First-principles data

- NiPd4Co5 (P3m1), uniaxial strain ε = +1% along [1-100]: PET-OMat-S (machine-learned potential) energy relative to the unstrained cell 0.777 meV/atom, uniaxial stress, positive in tension 1.949 GPa
- Nb2Ta2CN3 (Cm), uniaxial strain ε = -3% along [100]: SevenNet-l3i5 (machine-learned potential) energy relative to the unstrained cell 12.11 meV/atom, uniaxial stress, positive in tension -11.70 GPa
- SnPbAg2O4 (P-6m2): MACE-MPA-0 (machine-learned potential) elastic constant C11 70.24 GPa, elastic constant C12 82.86 GPa, elastic constant C13 64.13 GPa, elastic constant C33 123.5 GPa, elastic constant C44 9.98 GPa
- Ga2In2P3Sb (Cm), -3% equibiaxial strain in (010): PBEsol calculated band gap 0.0 eV
- Al4Cr3 (I4/mmm): PBEsol volume 13 Å³/atom
- Pb5S2SeTe2 (I4mm): BLYP calculated smallest direct gap 0.713 eV
- Ni3Pd2Rh3Fe8 (Amm2): MACE-MPA-0 (machine-learned potential) volume 13 Å³/atom
- SnLa4SbTe2 (P2/m): r2SCAN+SOC volume 35 Å³/atom
- AuPdV2 (P4/mmm): r²SCAN density 11.63 g/cm³, mean distance to the nearest neighbour 2.678 Å, lattice constant a 3.788 Å, lattice constant c 4.035 Å, mean distance from the Au site to its 12 nearest neighbours 2.737 Å
- MgTe2O5 (C2/c): MS1 mean electron mass 0.59 m_e
- LuPd5Al2 (I4/mmm): PBEsol energy of formation -1.0 eV/atom
- inverse perovskite InLa3N, ε_biax = +4.5% in the (001) plane, all other strains zero: r²SCAN density of states within about 0.2 eV of the Fermi level 0.462 states/eV per atom, energy relative to the unstrained cell 50.90 meV/atom, mean in-plane stress, positive in tension 6.091 GPa
- Al5Ni2Mn (I4/mmm): r²SCAN net moment 0.3 μB/atom
- C14H10Cl4FeO2S7 (P-1): HSE06+D3(BJ) net moment 0.1 μB/atom
- BiSrK (P4/nmm): LDA volume 42 Å³/atom
- Ag3NbSe2Te2 (Fmm2), on the lattice of K3NbSe2Te2: HISS calculated band gap 2.2 eV
- NiErO2 (R-3m): PBEsol (remark: not the ground state) mean Fermi velocity 0.662 10⁵ m/s, largest spin moment on one atom 2.707 μB
- Ba4AsS3 (Pm-3m), +2.4% biaxial strain in the (111) plane: r²SCAN density of states within about 0.2 eV of the Fermi level 0.565 states/eV per atom, energy relative to the unstrained cell 7.264 meV/atom, mean in-plane stress, positive in tension 1.443 GPa
- AlZnCo2Rh2Ti2 (P-4m2): r²SCAN volume 13 Å³/atom
- WSe2 (tungsten diselenide) (Pa-3), at 8 GPa: GFN1-xTB (tight binding) volume 18 Å³/atom; vs experiment: WSe2 (P63/mmc) at ambient pressure: volume = 20.15 Å³/atom (diffraction)
- Al2BP2As (I-4m2): PET-OMat-S (machine-learned potential) shear modulus (Hill average) 52.43 GPa, Young's modulus (Hill average) 132.3 GPa, elastic constant C11 165.7 GPa, elastic constant C12 36.29 GPa, elastic constant C13 65.64 GPa, elastic constant C33 170.8 GPa
- CuClI (P-1), uniaxial strain ε = -0.75% along [100]: rev-vdW-DF2 volume 26 Å³/atom
- Al6C3N2 (R-3m): r²SCAN (remark: doubtful: the gap is so narrow that the bands may be crossed or inverted) calculated band gap 0.0 eV
- Zn2CaO3 (Immm), in the SrZn2O3 lattice: HSEsol mean electron mass 0.30 m_e